Calculations on Ni3Co (P6_3/mmc, #194) (+2.4% biaxial strain in the (0001) plane) with r²SCAN yield a DOS near EF (about ±0.2 eV) of 1.300 states/eV per atom, a spin polarisation near the Fermi level of -78.11 %, a largest on-site spin moment of 2.087 μ_B, an E(ε) − E(0) of 15.28 meV atom⁻¹ and a direction-averaged in-plane stress σip (positive for tension) of 9.317 GPa. As measured, unstrained Ni3Co (alloy, Fm-3m) has an ordered moment of 1.9 μB (for Co, neutron diffuse scattering).

With TASK, we obtain for TaIr3Al2 (P4/mmm, #123) (at 5 GPa) a DOS near EF (about ±0.2 eV) of 0.235 states/eV per atom.

With r²SCAN, we obtain for ZnRhSi2 (P4/nmm, #129) a DOS near EF (about ±0.2 eV) of 0.281 states/eV per atom.

With HSE12s+SOC, we obtain for infinite-layer SrCuO2 (P4/mmm, #123) (at 2 GPa) a DOS near EF (about ±0.2 eV) of 0.139 states/eV per atom.

Calculations on HfRh5 (Cmmm, #65) with r²SCAN yield a DOS near EF (about ±0.2 eV) of 1.086 states/eV per atom.

With GGA-PBEsol, we obtain for ordered In0.2Ga0.8P0.4Sb0.6 (Imm2, #44) a DOS near EF (about ±0.2 eV) of 0.043 states/eV per atom.

Calculations on AlMoN2 (P-3m1, #164) (on the lattice of CrMoN2) with DFT-LDA yield a DOS near EF (about ±0.2 eV) of 0.274 states/eV per atom and a Fermi velocity averaged over the Fermi surface of 6.077 10⁵ m/s.

With SCAN, we obtain for LaBiO2 (R-3m, #166) a DOS near EF (about ±0.2 eV) of 0.143 states/eV per atom.

Calculations on RuCo3Ag (R3m, #160) with r²SCAN yield a DOS near EF (about ±0.2 eV) of 0.823 states/eV per atom, a spin polarisation near the Fermi level of -34.95 % and a largest on-site spin moment of 1.961 μ_B.

With vdW-DF-C09, we obtain for Y3CoTe (P2_1/m, #11) (+1.5% shear strain between [010] and [100]) a DOS near EF (about ±0.2 eV) of 0.753 states/eV per atom.

With HSE, we obtain for ZrNiGe4 (P4/mmm) (+2% biaxial strain in the (001) plane) a DOS near EF (about ±0.2 eV) of 0.307 states/eV per atom.

Calculations on CaVS3 (Cmc2_1, #36) with WC yield a DOS near EF (about ±0.2 eV) of 0.488 states/eV per atom, a spin polarisation near the Fermi level of 75.83 % and a largest on-site spin moment of 0.620 μ_B.

With r²SCAN, we obtain for W2MoO6 (P-31m) (remark: doubtful: the average over energy may be far from the value at the Fermi level itself, and can even change the other way) a DOS near EF (about ±0.2 eV) of 0.413 states/eV per atom.

Calculations on CuInGe2O6 (R3, #146) (on the lattice of CuInSi2O6) with DFT-LDA yield a DOS near EF (about ±0.2 eV) of 0.377 states/eV per atom.

Calculations on Sc2Mg3Ge (Pm) (on the lattice of Sc2Pb3Ge) with r²SCAN yield a DOS near EF (about ±0.2 eV) of 0.520 states/eV per atom.

With MVS, we obtain for 1T-NbS2 (P-3m1) (+2% uniaxial strain along [11-20]) a DOS near EF (about ±0.2 eV) of 0.622 states/eV per atom and a Fermi velocity averaged over the Fermi surface of 4.421 10⁵ m/s.

Calculations on Mn2CoPb (F-43m) with GGA-PBEsol yield a DOS near EF (about ±0.2 eV) of 1.326 states/eV per atom, a Fermi velocity averaged over the Fermi surface of 2.109 10⁵ m/s, a spin polarisation near the Fermi level of -52.90 %, an elastic stiffness c11 of 89.76 GPa, an elastic stiffness c12 of 101.2 GPa and an elastic stiffness c44 of 51.53 GPa.

Calculations on Ti2CoAl3 (R-3m, #166) with LAK yield a DOS near EF (about ±0.2 eV) of 0.797 states/eV per atom.

Calculations on Ge2Si5C (P3m1, #156) (at 6 GPa) with DFT-LDA yield a DOS near EF (about ±0.2 eV) of 0.120 states/eV per atom.

With DFT-LDA, we obtain for WMoIrRh (Pmmm, #47) a DOS near EF (about ±0.2 eV) of 0.456 states/eV per atom and a Fermi velocity averaged over the Fermi surface of 7.317 10⁵ m/s.

Calculations on Ca2CuAgNiO2S2 (I-4m2, #119) with OFR2 yield a DOS near EF (about ±0.2 eV) of 0.367 states/eV per atom, a spin polarisation near the Fermi level of -61.18 % and a largest on-site spin moment of 0.283 μ_B.

With r2SCAN+SOC, we obtain for CaLa2Ag6 (P6/mmm, #191) (-2.4% uniaxial strain along [11-20]) a DOS near EF (about ±0.2 eV) of 0.683 states/eV per atom.

With SCAN+rVV10, we obtain for LaAu5 (P6/mmm) a DOS near EF (about ±0.2 eV) of 0.431 states/eV per atom.

With r²SCAN, we obtain for ZrCoZn5 (P4/mmm) (-1.6% biaxial strain in the (001) plane) a DOS near EF (about ±0.2 eV) of 0.652 states/eV per atom, an E(ε) − E(0) of 2.171 meV atom⁻¹ and a direction-averaged in-plane stress σip (positive for tension) of -1.062 GPa.